At the MACE-MPA-0 (machine-learned potential) level, MgYZn₂Ga (I4̄m2) (cell parameters taken from MgYZn₂Pb) (remark: without LO-TO splitting) shows a highest phonon wavenumber at q = 0 (without LO–TO splitting) of 207 cm-1.
According to r²SCAN, ordered CaIn₁.₅Ga₀.₅Te₄ (Pm) (+3.6% (010) biaxial strain, out-of-plane dimension fixed) (remark: without LO-TO splitting) has a highest phonon wavenumber at q = 0 (without LO–TO splitting) of 204 cm-1.
According to r²SCAN, Zr2TiCu (P4/mmm) (+1% biaxial strain in the (100) plane) (remark: without LO-TO splitting) has a highest phonon wavenumber at q = 0 (without LO–TO splitting) of 229 cm-1.
According to HSE, Heusler ScCo₂Sn (under 15 GPa) (remark: doubtful; without LO-TO splitting) has a highest phonon wavenumber at q = 0 (without LO–TO splitting) of 297 cm-1.
According to vdW-DF2, Sn5S2Te3 (Cm) (remark: doubtful: it relaxed to a cell whose proportions differ from the given one's by over 8%; without LO-TO splitting) has a highest phonon wavenumber at q = 0 (without LO–TO splitting) of 206 cm-1.
According to r²SCAN, Ti2MoCu (Fm-3m) (remark: without LO-TO splitting) has a highest phonon wavenumber at q = 0 (without LO–TO splitting) of 258 cm-1.
According to LDA, Cu₃AsSe₄ (P4̄3m) (under 1 GPa) (remark: without LO-TO splitting) has a highest phonon wavenumber at q = 0 (without LO–TO splitting) of 236 cm-1.
According to HSE, Fr₂K₃Cl₅ (C2/m) (remark: without LO-TO splitting) has a highest phonon wavenumber at q = 0 (without LO–TO splitting) of 179 cm-1.
At the PET-OMAD-S (machine-learned potential) level, Nb₂PtAl₃ (Cmmm) (+2% (001) biaxial strain) (remark: without LO-TO splitting) shows a highest phonon wavenumber at q = 0 (without LO–TO splitting) of 343 cm-1.
At the rVV10 level, WTlOBr₄ (C2/m) (-0.8% (100) biaxial strain) (remark: without LO-TO splitting) shows a highest phonon wavenumber at q = 0 (without LO–TO splitting) of 528 cm-1.
At the GGA-PBEsol level, ordered TiSnTe₁.₅S₀.₅Se₂ (P1) (shear strain of +2.4% between the [010] and [001] directions) (remark: without LO-TO splitting) shows a highest phonon wavenumber at q = 0 (without LO–TO splitting) of 408 cm-1.
According to PET-OMat-S (machine-learned potential), ZrNbMn2 (P4/mmm) (remark: without LO-TO splitting) has a highest phonon wavenumber at q = 0 (without LO–TO splitting) of 262 cm-1.
At the HSE level, Tl2H2I3Br (Fmm2) (-1% biaxial strain in the (001) plane) (remark: without LO-TO splitting) shows a highest phonon wavenumber at q = 0 (without LO–TO splitting) of 1547 cm-1.
At the PET-OMat-S (machine-learned potential) level, Mg₃Y₆Cu₂Ni (Cmmm) (+0.5% (010) biaxial strain) (remark: without LO-TO splitting) shows a highest phonon wavenumber at q = 0 (without LO–TO splitting) of 228 cm-1.
At the GGA-PBEsol level, NbSi4C5 (I-4m2) (remark: without LO-TO splitting) shows a highest phonon wavenumber at q = 0 (without LO–TO splitting) of 851 cm-1.
At the HSE06+D3(BJ) level, AsP (P-3m1) (remark: without LO-TO splitting) shows a highest phonon wavenumber at q = 0 (without LO–TO splitting) of 437 cm-1.
At the r2SCAN+D3(BJ) level, Cs₂KAc₃Te₆ (C2/m) (remark: without LO-TO splitting) shows a highest phonon wavenumber at q = 0 (without LO–TO splitting) of 122 cm-1.
At the r²SCAN level, Ag₂CoSn (P6₃/mmc) (remark: doubtful; without LO-TO splitting) shows a highest phonon wavenumber at q = 0 (without LO–TO splitting) of 200 cm-1.
At the GGA-PBEsol level, H₄PbNCl₃ (R3) (remark: without LO-TO splitting) shows a highest phonon wavenumber at q = 0 (without LO–TO splitting) of 3291 cm-1.
According to GGA-PBEsol, Rh₄Pt (I4/m) (cell parameters taken from Rh₄Ni) (remark: without LO-TO splitting) has a highest phonon wavenumber at q = 0 (without LO–TO splitting) of 254 cm-1.
According to PET-OMAD-S (machine-learned potential), CuInGe (F4̄3m) (remark: without LO-TO splitting) has a highest phonon wavenumber at q = 0 (without LO–TO splitting) of 169 cm-1.
According to r²SCAN, KNa₂CuO₂ (I4/mmm) (remark: without LO-TO splitting) has a highest phonon wavenumber at q = 0 (without LO–TO splitting) of 635 cm-1.
At the HSE level, PtPdCuSn (I-4m2) (remark: without LO-TO splitting) shows a highest phonon wavenumber at q = 0 (without LO–TO splitting) of 185 cm-1.
According to PET-MAD-S 1.6 (machine-learned potential), La4Ru4Si3Ge (I4mm) (at 0.5 GPa) (remark: without LO-TO splitting) has a highest phonon wavenumber at q = 0 (without LO–TO splitting) of 324 cm-1.
At the r²SCAN level, CsCl-type rubidium hydride (remark: without LO-TO splitting) shows a highest phonon wavenumber at q = 0 (without LO–TO splitting) of 400 cm-1.
At the GGA-PBEsol level, Ti6SeO5 (P-62m) (+2% biaxial strain in the (10-10) plane) (remark: without LO-TO splitting) shows a highest phonon wavenumber at q = 0 (without LO–TO splitting) of 458 cm-1.
Measurements on KCuC2 (P42/mmc) find a highest zone-centre phonon of 1959 cm⁻¹ (powder, Raman). At the GGA-PBEsol level, KCuC₂ (P4/mmm) (remark: without LO-TO splitting) shows a highest phonon wavenumber at q = 0 (without LO–TO splitting) of 1962 cm-1.
Measurements on HfS2 (P-3m1) at ambient pressure find a highest zone-centre phonon of 338 cm⁻¹ (Raman at room temperature). According to rev-vdW-DF2, 1T-hafnium disulfide (P3̄m1) (under 1 GPa) (remark: without LO-TO splitting) has a highest phonon wavenumber at q = 0 (without LO–TO splitting) of 334 cm-1.
At the r²SCAN level, CsH₂N (Cm) (remark: without LO-TO splitting) shows a highest phonon wavenumber at q = 0 (without LO–TO splitting) of 3435 cm-1.
According to GGA-PBEsol, CaPtTe (I4₁md) (remark: without LO-TO splitting) has a highest phonon wavenumber at q = 0 (without LO–TO splitting) of 199 cm-1.
According to r²SCAN, La3O4Br (P4/mmm) (remark: without LO-TO splitting) has a highest phonon wavenumber at q = 0 (without LO–TO splitting) of 521 cm-1.
According to PET-OMat-S (machine-learned potential), MgRhF₆ (R3̄) (remark: without LO-TO splitting) has a highest phonon wavenumber at q = 0 (without LO–TO splitting) of 607 cm-1.